Calculated properties

Calculations on RbKMg₂F₆ (#225) with vdW-DF2 (remark: without LO-TO splitting) yield a highest optical phonon frequency at Γ of 456 1/cm. With DFT (PBE), we obtain for tetragonal WSi2 (I4/mmm) (-3.6% biaxial strain in the (001) plane, other dimensions held) an average DOS within approximately ±0.2 eV of the Fermi level of 0.100 states/eV per atom, a ΔE vs. the undeformed cell of 65.83 meV atom⁻¹ and an average of the two in-plane principal stresses (tension taken as positive) of -23.14 GPa. Calculations on In₂GaAlS₅O (#8) (uniaxial strain ∥ [010]: -3.6%) with HSE06@PBE yield a computed minimum direct band gap of 1.240 eV. With LDA (VWN), we obtain for NiAs-type CrSb (P63/mmc) a net spin moment of 1.26 μB/atom. Calculations on Ba₂HfPbO₆ (#123) with DFT (PBE) yield a computed band gap of 1.23 eV. Calculations on CSi₃ (#156) with DFT (PBE) yield an average DOS within approximately ±0.2 eV of the Fermi level of 0.244 states/eV per atom and a mean Fermi speed of 5.640 10⁵ m/s. With DFT (PBEsol), we obtain for rocksalt rubidium chloride ((001) in-plane biaxial strain of -3%) a frequency of the lowest Γ-point optical mode (negative values denote imaginary frequencies) of 99.84 1/cm and an average electronic part of the relative permittivity of 2.456. In the lab, unstrained RbCl (rock-salt, Fm-3m) shows an electronic permittivity of 2.19 (square of optical refractive index). With DFT (r2SCAN), we obtain for Al₄TeSe₂S (#156) (lattice fixed to that of Ga₄TeSe₂S) a direction-averaged hole mass mh (harmonic mean) of 0.349 m_e. Calculations on Cr₄OF₁₁ (#5) with PBE+U yield a largest local magnetic moment (spin contribution) of 2.910 Bohr magnetons. With DFT (PBEsol), we obtain for HfW₃Mo₂N₆ (#164) an average DOS within approximately ±0.4 eV of the Fermi level of 0.391 states/eV per atom. Calculations on In₅As₃Sb₂ (#119) with MACE-MPA-0 (machine-learned potential) (remark: without LO-TO splitting) yield a highest optical phonon frequency at Γ of 203 1/cm. Calculations on BiInO₃ (bismuth indate) (#62) ((001) in-plane biaxial strain of +2%) with DFT (PBE) yield a cell volume per atom of 14.5 A^3/atom. In the lab, unstrained BiInO3 (Pnma) shows a volume of 13.99 Å³/atom (diffraction).